With DFT-r2SCAN, we obtain for orthorhombic strontium pyroniobate (space group Cmcm, No. 63) an atomic volume of 14 Å^3/atom. As measured, Sr2Nb2O7 (Cmc21) has a volume of 13.58 Å³/atom (diffraction).
Calculations on tetragonal Sc2NbZn (space group P4/mmm, No. 123) with SevenNet-l3i5 (machine-learned potential) yield a ΔHf of 0.0 eV per atom.
With DFT-r2SCAN, we obtain for cubic Mg2Pt6B (space group Fm-3m, No. 225) a unit-cell parameter a of 8.080 Å.
Calculations on a neutral Ir-on-Zr antisite defect in cubic Mg3ZrIr4 (space group Im-3m, No. 229) (32 atoms/cell) with DFT-r2SCAN yield a DOS near EF (about ±0.4 eV) of 0.432 states/eV per atom.
With GAM, we obtain for a substitutional Bi impurity at the Ti site in rhombohedral Ti3InN (space group R-3m, No. 166) (1/21 substitution) (remark: doubtful: it includes the strain energy of another functional's geometry) a substitution energy of 3.4 eV.
Calculations on a neutral N vacancy defect (site 5 of 5) in trigonal Hf3Zr3CN5 (space group P3m1, No. 156) (36 atoms/cell) with r²SCAN+SOC yield a DOS near EF (about ±0.4 eV) of 0.260 states/eV per atom.
With DFT-HSE06, we obtain for a substitutional As impurity at the N site (site 1 of 4) in tetragonal Hf4ZrCN4 (space group I4mm, No. 107) (1/20 substitution) a DOS near EF (about ±0.4 eV) of 0.229 states/eV per atom.
Calculations on trigonal VHfNbC3 (space group P3m1, No. 156) with HSE12s yield a DOS near EF (about ±0.2 eV) of 0.218 states/eV per atom.
Calculations on a substitutional Fe impurity at the Ru site in tetragonal Ca2RuIr3Si4 (space group P-4m2, No. 115) (1/4 substitution) with DFT-HSE06 yield a DOS near EF (about ±0.4 eV) of 0.339 states/eV per atom.
With DFT-HSE06, we obtain for a (110) film of BeGeN2 (about 7 Å thick (on the ordered crystal's own axes), with Mg for the outermost Be) a valence band maximum below the vacuum level of 5.1 eV.
With PET-OMat-S (machine-learned potential), we obtain for Ta3SiGe5 (space group C2) a ΔHf of -0.3 eV per atom.
With PET-MAD-S 1.6 (machine-learned potential), we obtain for a neutral Mg vacancy defect (site 2 of 2) in rhombohedral Mg4Ta3TiN8 (space group R-3m, No. 166) (supercell size: 32 atoms, reference: pure elements) an energy of formation of 2.0 eV.
With WC, we obtain for triclinic NaIBr3 (space group P-1, No. 2) a reciprocal of the direction-averaged inverse hole effective mass of 1.473 m0.
Calculations on a (0001)-oriented film of Ag4Cu (≈11-Å-thick layer, film plane {111} in the underlying cubic frame, outermost Ag exchanged for Li) with DFT-PBEsol yield a mean nearest-neighbor separation of 2.683 Å, a thickness between the outermost atoms of 8.526 Å and a nearest-neighbour separation between a substitutional atom and the host film of 2.684 Å.
Calculations on the monoclinic MgHg2SeTe2(010) surface (space group Cm, No. 8) (thickness t = 6.8 Å) with DFT-HSE06 yield a valence band maximum below the vacuum level of 5.8 eV.
Calculations on a neutral Ni-on-Si antisite defect in orthorhombic TiNiSi (space group Pnma, No. 62) (supercell size: 24 atoms, reference: pure elements) with r²SCAN+rVV10 yield an energy of formation of 2.4 eV.